Simulation summary

Within r2SCAN+SOC, As-site Zn (Zn<sub>As</sub>) (3-fold site) in Cd<sub>2</sub>GeAs<sub>4</sub> (Pnma) (substitution level 1/16) is found to have a calculated max. energy gap near E<sub>F</sub> of 0.304 eV and a calculated E<sub>LUMO</sub> − E<sub>HOMO</sub> of 0.000 eV.
HfCoSi (P4/nmm) was studied in SevenNet-l3i5 (machine-learned potential), where its frequency of the lowest Γ-point optical mode (negative values denote imaginary frequencies) equals 96.03 1/cm.
A neutral Te antisite on the Pb site (Te<sub>Pb</sub>) (site 2 of 2) in Pb<sub>2</sub>TeO<sub>5</sub> (P-1) (32-atom cell, μ<sub>i</sub> = μ<sub>i</sub>(pure element)) was studied in LAK (remark: doubtful: it includes the strain energy of another functional's geometry), where its formation enthalpy equals 0.60 eV.
A neutral Se vacancy defect (Vac<sub>Se</sub>) (next to 1 Cd and 3 Mg) in Mg<sub>2</sub>Cd<sub>4</sub>S<sub>3</sub>Se<sub>3</sub> (P3m1) (48-atom cell, μ<sub>i</sub> = μ<sub>i</sub>(pure element)) was studied in DFT (PBEsol), where its formation enthalpy equals 3.28 eV.
Te-site Se (Se<sub>Te</sub>) (site 5 of 5) in MgCd<sub>4</sub>Te<sub>5</sub> (R3m) (substitution level 1/20) was studied in r2SCAN+D3(BJ) (remark: doubtful: it includes the strain energy of another functional's geometry), where its energy of substitution equals -0.43 eV.
A neutral Ga antisite on the Ag site (Ga<sub>Ag</sub>) (next to 10 Ag and 2 Ga) in Ag<sub>8</sub>Ga (I4/mmm) (supercell of 27 atoms) was studied in r2SCAN meta-GGA, where its density of states within about 0.4 eV of the Fermi energy equals 0.267 states/eV per atom.
Nb3W (R-3m) was studied in HSE06 hybrid DFT, where its density of states within about 0.2 eV of the Fermi energy equals 0.943 states/eV per atom and its Fermi-surface average of v<sub>F</sub> equals 6.700 10⁵ m/s.
PdAu<sub>3</sub>Al<sub>4</sub> (Cc) was studied in BEEF-vdW, where its density of states within about 0.4 eV of the Fermi energy equals 0.227 states/eV per atom.
Cd-site Hg (Hg<sub>Cd</sub>) (site 6 of 6) in CdS (Cm) (substitution level 1/18) was studied in r2SCAN meta-GGA, where its energy of substitution equals 1.21 eV.
Within r2SCAN+D3(BJ)-ATM, neutral F at an interstitial site (F<sub>i</sub>) in InGaAlSb<sub>3</sub> (P3m1) (supercell of 36 atoms) is found to have a calculated E<sub>LUMO</sub> − E<sub>HOMO</sub> of 0.000 eV.
Within HSE06 hybrid DFT, Cd<sub>3</sub>Hg<sub>2</sub>Se<sub>2</sub>Te<sub>3</sub>(010) surface (Cm) (d<sub>slab</sub> = 9.0 Å) is found to have a surface energy σ of 0.18 J m⁻².
CaSb (P6<sub>3</sub>/mmc) was studied in PET-MAD-S 1.6 (machine-learned potential), where its volume per atom equals 32.3 Å³/atom.
Within PET-OMat-S (machine-learned potential), a neutral Ga vacancy defect (Vac<sub>Ga</sub>) (next to 1 P and 3 Sb) in In<sub>2</sub>Ga<sub>2</sub>PSb<sub>3</sub> (P3m1) (32-atom cell, μ<sub>i</sub> = μ<sub>i</sub>(pure element)) is found to have a formation enthalpy of 2.36 eV.
Within r2SCAN+SOC, the (100) surface of TaAl (I41/amd) (9.8 Å film) is found to have a work function φ of 4.50 eV.
Within HISS, Se-site Sb (Sb<sub>Se</sub>) in CuGePSe (R3m) (substitution level 1/13) is found to have a density of states within about 0.4 eV of the Fermi energy of 0.124 states/eV per atom.
The (0001) surface of Ir3Rh (P63/mmc) (6.6 Å film) was studied in r2SCAN meta-GGA, where its average nearest-neighbor distance equals 2.684 Å, its vertical distance between the film's topmost and bottommost nuclei equals 4.392 Å and its minimum atomic pair distance r<sub>min</sub> equals 2.682 Å.
Measurements on undoped CuAlTe2 (I-42d) find a band gap of 2.18 eV (single crystal, 80 K, absorption edge from transmission and reflection). Within HSE06 hybrid DFT, Al-site Ta (Ta<sub>Al</sub>) in CuAlTe<sub>2</sub> (I-42d) (substitution level 1/8) is found to have a calculated max. energy gap near E<sub>F</sub> of 1.235 eV, a calculated E<sub>LUMO</sub> − E<sub>HOMO</sub> of 1.235 eV, a net magnetic moment of the simulation cell (spin only) of 2 μB and a maximum site-projected spin moment of 1.322 μB.
NbMo<sub>5</sub>(010) surface (C2/m) (d<sub>slab</sub> = 4.5 Å) was studied in r2SCAN+SOC (remark: doubtful: it includes the strain energy of another functional's geometry), where its surface energy σ equals 2.89 J m⁻².
Within DD-RSH-CAM, a neutral O vacancy (6-fold site) in Pm2O3 (P-3m1) (30-atom cell) (remark: 4f levels left out) is found to have a calculated max. energy gap near E<sub>F</sub> of 3.602 eV and a calculated E<sub>LUMO</sub> − E<sub>HOMO</sub> of 2.205 eV.
Al-site Cd (Cd<sub>Al</sub>) in CaF2-type PtAl<sub>2</sub> (substitution level 1/16) was studied in r2SCAN meta-GGA, where its a equals 5.934 Å, its ⟨d<sub>NN</sub>⟩ (dopant site, 4-fold coordination) equals 2.677 Å and its change in average atomic volume equals 1.688 %.
Experiment gives bulk TaN (ε, hexagonal, P-62m) a band gap of 0 eV (a metal, no gap). Within DFT-LDA, WC-type TaN(11-20) surface (d<sub>slab</sub> = 8.8 Å) is found to have a calculated band gap E<sub>g</sub> of 0.00 eV.
Within vdW-DF3-opt2, a neutral Cu antisite on the La site (Cu<sub>La</sub>) in LaCu<sub>2</sub>GeSi (I4mm) (25-atom cell, μ<sub>i</sub> = μ<sub>i</sub>(pure element)) (remark: doubtful: it includes the strain energy of another functional's geometry) is found to have a formation enthalpy of 4.93 eV.
LaSF(11-20) surface (P-6m2) (d<sub>slab</sub> = 4.1 Å) was studied in DFT-LDA, where its electron affinity χ equals 5.57 eV.
La<sub>2</sub>InGe<sub>2</sub> (P4/mbm) was studied in PBEsol+SOC, where its density of states within about 0.4 eV of the Fermi energy equals 0.482 states/eV per atom.